DFT results

FeGa3Sc3Sn2 (P-62m), neutral Ga_{Sc} defect, relative to the pure elements, supercell of 27 atoms by r2SCAN -> E_form 2.4 eV
Nb13Rh3 (Amm2) by HSE06 -> mean density of states in a window of roughly ±0.4 eV centred on EF 0.632 states/eV per atom
Ba2INaO6 (1 1 0) surface (Fm-3m), 5.9 Å slab by PBEsol -> γ_surf 0.7 J/m^2
Cl6KMgSb (P312) by r2SCAN -> average volume per atom 30 Å3/atom
O6V2Zn (C2) by HSE06 (remark: doubtful: this method may have relaxed the cell to another structure than the given one) -> theoretical maximum gap around the Fermi energy 4.111 eV, theoretical HOMO-LUMO gap 4.111 eV [measured: O6V2Zn (C2/m): band gap = 2.09 eV (powder, diffuse reflectance)]
Ag7Pt5 (Pm), neutral O_{i} defect, 36-atom host supercell by HSE06 -> mean density of states in a window of roughly ±0.4 eV centred on EF 0.331 states/eV per atom
ordered UMo0.5W0.5N4 (I4/mmm) by SevenNet-0 (machine-learned potential) -> maximum zone-centre phonon frequency ω_max of the modelled cell 663.9 cm^-1
As2Pd8Pt (P-1) by r2SCAN -> a 4.064 Å, unit cell dimension b 6.417 Å, cell parameter along the c axis 7.357 Å
GeO4Ti (I-4m2) by HSE06 -> a 3.691 Å, cell parameter along the c axis 9.598 Å, mass per unit volume 4.685 g/cm^3, average nearest-neighbor distance ⟨dNN⟩ 1.891 Å, minimum nearest-neighbour distance 1.883 Å
Bi3InSe6 (Cmc2_1), Ga_{In} defect, site fraction 1/4 by r2SCAN -> substitutional energy -0.1 eV
PdRh2 (1 0 0) surface (I4/mmm), 4.0 Å slab by SOGGA (remark: doubtful: it includes the strain energy of another functional's geometry) -> γ_surf 2.7 J/m^2
VPt3S3Se5 (Cm), N substituting for S (site 1 of 3), 11.1% N by r2SCAN+D3(BJ) -> mean density of states in a window of roughly ±0.4 eV centred on EF 0.226 states/eV per atom, spin polarization near EF 39.11 %, total magnetization of the cell 2.628 μB, maximum local spin moment 1.164 μB
Cr9Li2Si16 (C2), middle pair by SevenNet-l3i5+D3(BJ) (machine-learned potential) -> pair interaction energy E_int (negative values indicate attraction) 0.250 eV
ScFeGe (I4/mmm) by SevenNet-0 (machine-learned potential) (remark: doubtful: it relaxed to a cell whose proportions differ from the given one's by over 8%) -> minimum optical phonon frequency ω_min at the Γ point (imaginary modes negative) 87.43 cm^-1
AsCaHZn (11-20) surface (R-3m), 8.2 Å slab by HSE06 -> γ_surf 0.7 J/m^2
MgO3V (Cmcm), Ni_{Mg} defect, site fraction 1/6 by r2SCAN -> substitutional energy 4.1 eV
Al3AuGe2Y3 (P31m), Sr_{Y} defect, site fraction 1/9 by PBEsol -> mean density of states in a window of roughly ±0.4 eV centred on EF 0.438 states/eV per atom
Ba2Nb5O9 (P4/mmm), Hf_{Nb} defect (4-fold site), 10% Hf doping by HSE06 -> mean density of states in a window of roughly ±0.4 eV centred on EF 0.136 states/eV per atom
wolframite-type InO4V, Mn_{V} defect, site fraction 1/4 by r2SCAN -> a 4.737 Å, unit cell dimension b 5.592 Å, cell parameter along the c axis 4.985 Å, avg. dopant–NN distance (6 neighbors) 1.870 Å, relative change in volume per atom -0.343 %
BaCrO4Sr (0 1 0) surface (P2_1/m), 5.8 Å slab by HSE06 -> E_vac − E_VBM 4.6 eV
cooperite (PtS), Na_{Pt} defect, site fraction 1/16 by r2SCAN+SOC -> theoretical maximum gap around the Fermi energy 0.711 eV, theoretical HOMO-LUMO gap 0.000 eV [measured: PtS (tetragonal, B17, P42/mmc): band gap = 0.64 eV (polycrystal, thermal gap, p-type)]
Cu4GaTe5 (11-20) surface (R3m), 8.3 Å slab by r2SCAN+SOC (remark: doubtful: it includes the strain energy of another functional's geometry) -> γ_surf 0.4 J/m^2
rhombohedral Bi2Te3 (R-3m), sheet, 1 layer by r2SCAN+D3(BJ) -> E_vac − E_VBM 5.6 eV [measured: Bi2Te3 (R-3m): ionisation energy = 5.3 eV (photoemission threshold)]
NiTa (0 0 1) surface (P4/nmm), 11.5 Å slab by HISS+SOC -> theoretical energy gap 0.0 eV